| Crystal | Symmetry | Case | Functional | Remark | Result | observed |
|---|---|---|---|---|---|---|
| Ba4Bi2O | No. 11 | neutral V_Bi (11-fold site), supercell of 28 atoms | r2SCAN+D3(BJ) | - | net μ_spin per cell 1 μ_B; maximum site-projected spin moment 0.034 μ_B | - |
| BaSr2Ca4 | No. 156 | - | r2SCAN+SOC | - | near-Fermi-level density of states (DOS, window half-width ≈ 0.2 eV) 1.219 states/eV per atom | - |
| gamma′-TaCo3 | - | Al_Ta, 1 out of 8 | r2SCAN+SOC | - | substitution energy 0.46 eV | - |
| Mg3Cd3S2Se4 | No. 156 | Al_Cd (next to 3 S and 1 Se), 1 out of 12 | DFT (PBEsol) | doubtful: the moment doesn't fit the electron count, so bands are partly filled on this k-mesh | net μ_spin per cell 0.556 μ_B; maximum site-projected spin moment 0.035 μ_B | - |
| ordered AlP0.875As0.125 | No. 38 | Hg_Al (site 6 of 6), 1 out of 16 | DFT-LDA | doubtful: it includes the strain energy of another functional's geometry | substitution energy 2.29 eV | - |
| Sn2HfF8 | - | Pb_Sn in a sheet, 1 out of 8 | HISS | doubtful | E_vac − E_VBM 7.42 eV | - |
| ordered Cs0.6Rb0.4I | No. 12 | (100) face, t_film = 7.6 Å | DFT-LDA | - | electron affinity 2.23 eV | - |
| HfZr2S2Te3Se | No. 8 | - | TM | doubtful: it includes the strain energy of another functional's geometry | E_form -1.23 eV per atom | - |
| Co3PtNi2 | No. 156 | (11-20) face, t_film = 3.8 Å | HSEsol | - | calculated band gap 0.00 eV | - |
| Mg3La3Au2In | No. 157 | Zn_Mg, 1 out of 9 | HISS | - | near-Fermi-level density of states (DOS, window half-width ≈ 0.4 eV) 0.599 states/eV per atom | - |
| LiGaO2 | I-42d | neutral O vacancy, 32-atom cell | HSE06 hybrid DFT | - | calculated maximum bandgap in the neighbourhood of the Fermi energy 4.038 eV; calculated energy gap between occupied and unoccupied states 4.038 eV | undoped LiGaO2 (orthorhombic, Pna21): band gap 5.6 eV |
| ZrAu2 | I4/mmm | (100) surface, 7.1 Å film | r2SCAN meta-GGA | - | near-Fermi-level density of states (DOS, window half-width ≈ 0.2 eV) 0.760 states/eV per atom | - |
| SrPb3S4 | Cmmm | P substituting for S (next to 5 Pb and 1 Sr), 1 in 16 | r2SCAN meta-GGA | - | a-axis length 8.443 Å; unit-cell edge length b 12.01 Å; c lattice constant 4.226 Å; mean dopant–neighbour distance over the 6 closest atoms 2.924 Å; change in average atomic volume -0.646 % | - |
| Mn2CoGe | No. 216 | Re_Ge, 1 out of 8 | PET-OMat-S (machine-learned potential) | - | substitution energy 0.99 eV | - |
| TiGa6 | No. 194 | neutral Ti_Ga (site 1 of 2), 28-atom simulation cell, Ga-rich chemical potentials | DFT (PBEsol) | - | ΔEf 1.73 eV | - |
| stannite-type Cu2CdSnSe4 | - | Cr_Sn, 1 out of 4 | DFT (PBEsol) | - | substitution energy 0.70 eV | - |
| YC3O6H3 | R3m | neutral H vacancy, 26-atom cell, from the pure elements | HSE06 hybrid DFT | - | ΔEf 2.05 eV | - |
| α-BaZrP2O8 | C2/m | S substituting for O (site 2 of 3), 1 in 32 | HSE06 hybrid DFT | - | calculated maximum bandgap in the neighbourhood of the Fermi energy 5.194 eV; calculated energy gap between occupied and unoccupied states 5.194 eV | - |
| AgAlO2 | No. 194 | Fe_Al, 1 out of 8 | DFT (PBEsol) | doubtful | calculated maximum bandgap in the neighbourhood of the Fermi energy 0.281 eV | undoped AgAlO2 (Pna21): band gap 2.83 eV |
| Cs2BiF6 | Fm-3m | - | r2SCAN+SOC | - | near-Fermi-level density of states (DOS, window half-width ≈ 0.2 eV) 0.547 states/eV per atom | - |
| TiV2Mn | Immm | (010) surface, 12.4 Å film | r2SCAN meta-GGA | - | specific surface energy 2.74 J/m² | - |
| Ca2BiAsO6 | Cmc21 | Ti substituting for Bi, 1 in 4 | DFT (PBEsol) | - | net μ_spin per cell 1 μ_B; maximum site-projected spin moment 0.518 μ_B | - |
| Sc3RuAg2 | No. 123 | - | TASK | - | near-Fermi-level density of states (DOS, window half-width ≈ 0.2 eV) 0.563 states/eV per atom | - |
| CuAlTe2 | - | 2D sheet | DFT (PBEsol) | - | calculated maximum bandgap in the neighbourhood of the Fermi energy 1.146 eV; calculated energy gap between occupied and unoccupied states 1.146 eV | - |
| VMn3Te8 | - | neutral vanadium-on-manganese antisite in a sheet, supercell of 36 atoms | r2SCAN meta-GGA | doubtful: the moment doesn't fit the electron count, so bands are partly filled on this k-mesh | net μ_spin per cell 29.8 μ_B; maximum site-projected spin moment 3.645 μ_B | - |
| Sr2Pd4Zn5 | No. 69 | neutral V_Pd, supercell of 33 atoms | r2SCAN meta-GGA | - | near-Fermi-level density of states (DOS, window half-width ≈ 0.4 eV) 0.357 states/eV per atom | - |
| ordered Ga0.5Al0.5Te0.375Se0.625 | No. 156 | P_Se (site 2 of 5), 1 out of 20 | r2SCAN+D4 | doubtful: it includes the strain energy of another functional's geometry | substitution energy 1.62 eV | - |
| SrMnRhGe2 | I-4m2 | - | r2SCAN meta-GGA | - | net spin moment 0.57 Bohr magnetons per atom | - |
| Ni6AgIn4Bi | No. 44 | Au_Ni (site 1 of 2), 1 out of 18 | r2SCAN meta-GGA | - | near-Fermi-level density of states (DOS, window half-width ≈ 0.4 eV) 0.497 states/eV per atom | - |
| ordered In0.8Al0.2Sb | No. 119 | (100) face, t_film = 9.1 Å | HSE06 hybrid DFT | - | calculated direct gap Eg,dir 1.302 eV | - |
| Nb | No. 194 | (10-10) face, t_film = 9.4 Å | r2SCAN meta-GGA | - | specific surface energy 2.25 J/m² | Nb (Im-3m): mean surface energy 2.1 J/m² (high temperature, near melting point) |
| laitakarite (Bi4Se3) | R-3m | Ag substituting for Bi (6-fold site), 6.25% Ag | r2SCAN+D3(BJ) | - | calculated energy gap between occupied and unoccupied states 0.000 eV | - |